{"compound": "Se3 Sn2 Sr1", "space_group": "Immm", "method": "DFT-LDA", "direction-averaged hole mass m_h (harmonic mean) [mₑ]": 0.147}
{"compound": "Hf2 Ta5", "space_group": "I4/mmm", "method": "PET-OMAD-S (machine-learned potential)", "Voigt–Reuss–Hill shear modulus [GPa]": 27.86, "aggregate Young's modulus Y (VRH) [GPa]": 78.15, "C11 [GPa]": 164.9, "C12 [GPa]": 124.9, "C13 [GPa]": 117.4, "C33 [GPa]": 158.6}
{"compound": "Cl6 Cs1 V1", "space_group": "R3̄m", "method": "r2SCAN+SOC", "calculated energy band gap [eV]": 0.88}
{"compound": "O6 Os2 Sr1", "space_group": "P6₃/mcm", "method": "r2SCANh", "remark": "doubtful", "calculated minimum direct band gap [eV]": 0.481}
{"compound": "Ag1 Po2 Y1", "space_group": "R3̄m", "method": "PET-MAD-S 1.6 (machine-learned potential)", "E_f [eV atom⁻¹]": -0.71}
{"compound": "TaRhCoCu", "space_group": "F-43m", "method": "SCAN", "DOS within ~0.2 eV of E_F [states/eV per atom]": 0.266, "avg. Fermi velocity v_F [10⁵ m/s]": 4.006}
{"compound": "As2 La1", "space_group": "Cmmm", "method": "SevenNet-l3i5 (machine-learned potential)", "remark": "doubtful: it relaxed to a cell whose proportions differ from the given one's by over 8%", "E_f [eV atom⁻¹]": -1.00}
{"compound": "CaTiCl6", "space_group": "R-3", "method": "DFT (PBEsol)", "volume per atom [Å3/atom]": 24.5}
{"compound": "MnSe", "space_group": "P63/mmc", "method": "revTPSS", "total magnetic moment per atom [Bohr magnetons per atom]": 0.00}
{"compound": "Ba2 Br1 I1 N6", "space_group": "Pm", "method": "DFT (PBEsol)", "CBM effective mass [mₑ]": 0.91}
{"compound": "Ge1 Mn3", "space_group": "P6₃/mmc", "method": "DFT-LDA", "DOS within ~0.2 eV of E_F [states/eV per atom]": 1.454, "spin polarisation near the Fermi level [%]": 52.26, "highest spin magnetic moment among all atomic sites [Bohr magnetons]": 1.210, "measured": "ordered moment = 2.5 μB (for Mn, roughly, at 100 K, by neutron diffraction, on a powder)"}
{"compound": "Fe2WCSn", "space_group": "P4/mmm", "system": "on the lattice of Fe2CrCSn", "method": "DFT (PBEsol)", "bulk modulus [GPa]": 316}
{"compound": "Br6 Ge1 K2", "space_group": "I4/m", "method": "TPSSh", "calculated energy band gap [eV]": 1.84}
{"compound": "In2 Ni3 Te2", "space_group": "C2/m", "method": "PBEsol+DMFT", "largest lasting magnetic moment of any d shell in the paramagnetic regime [Bohr magnetons]": 0.052, "largest instantaneous d-shell magnetic moment [Bohr magnetons]": 0.962, "mass enhancement m*/m": 1.218}
{"compound": "O3 Sb2", "space_group": "P6₃mc", "system": "pressure: 4 GPa", "method": "GLLB-SC", "calculated energy band gap [eV]": 1.70, "measured": "O3 Sb2 (phase not stated) at ambient pressure: band gap = 4.2 eV"}
{"compound": "Al7 As6 Ga1 N2", "space_group": "Pm", "method": "OFR2", "remark": "doubtful: it includes the strain energy of another functional's geometry", "E_f [eV atom⁻¹]": -0.49}